K$_5$Tl$_3$O in Immm | r2SCAN+rVV10 | atomic volume 33 Å³/atom [experimental value: K5Tl3O (Cmcm): volume 33.10 Å³/atom (273 K, diffraction)]
Ga$_3$AlP$_4$ in I$\bar{4}$2m, Hf at the Ga position | the study of a defect in HSE06 (with r2SCAN's lattice and size correction) | depth of the deepest CTL from the closest band edge (HSE06 hybrid functional) 0.60 eV | E$_C$ − E$_D$ for Hf (HSE06) 0.60 eV
MgAl$_2$O$_4$ in I4$_1$/amd | a hybrid's calculation of manganese's light (HSE06 ΔSCF on r2SCAN+U's structure, scaled to measurement) | luminescence energy of divalent manganese 2.23 eV
OsBeSi in Ama2 | r2SCAN | atomic volume 11 Å³/atom
K2Pt2In in Immm | r2SCAN+rVV10 | magnetization M 0.0 μ_B/atom
Sr$_8$Ti$_7$SiO$_{24}$ in Pm$\bar{3}$m, (100) facet | r2SCAN | surface energy γ 1.2 J/m^2
Ac$_2$HfSe$_5$ in Pnma | r2SCAN | calculated energy band gap 1.4 eV
Na$_{20}$Ag$_4$Ge$_8$PoSe$_{27}$ in P1 | HSEsol | formation energy from the elements -0.8 eV/atom
Sr$_2$Mn$_2$O$_5$ in Pbam | r2SCAN+U | density 5.35 g cm⁻³ | decomposition energy ΔE$_d$ (compound minus competing phases) -20 meV atom⁻¹
chalcopyrite CuBTe$_2$, interstitial H | a hydrogen-like model (on r2SCAN's band mass) (remark: a hydrogen-like estimate) | defect acceptor level above the valence band edge 0.03 eV | deepest defect energy level (above the VBM or below the CBM, whichever is closer) 0.03 eV
BeAu2O4 in P4/nmm, (001) surface | band alignment in G0W0 (on r2SCAN's bands) | G₀W₀ ionisation potential (IP) 9.38 eV | depth of the G0W0 conduction band minimum below the vacuum level at the most stable surface 6.23 eV
In2Sn2O7 in Fd-3m, (111) surface | r2SCAN (remark: may be polar) | surface energy γ 1.3 J/m^2
Si40C39 in I-4 | HSE06 | magnetization M 0.0 μ_B/atom
Ca16La7BeSb8O48 in P1 | r2SCAN | density 5.05 g cm⁻³ | decomposition energy ΔE$_d$ (compound minus competing phases) 85 meV atom⁻¹ | cohesive energy per atom 5.55 eV/atom | Fermi-level density of states 0.17 per eV per atom
Ni3Rh2O6 in C2/m | r2SCAN+U | maximum on-site magnetic moment 1.69 μ_B | saturation magnetic polarisation J$_s$ 0.00 T | min(E$_{non}$-FM) − E$_{FM}$ -38.6 meV per magnetic atom
Mg$_7$Fe$_2$O$_9$ in Fm$\bar{3}$m, temperature: 1600 | PET-OMat | maximum minus minimum axial CTE (300–1600 K, uMLIP MD) 0.0 ×10⁻⁶ K⁻¹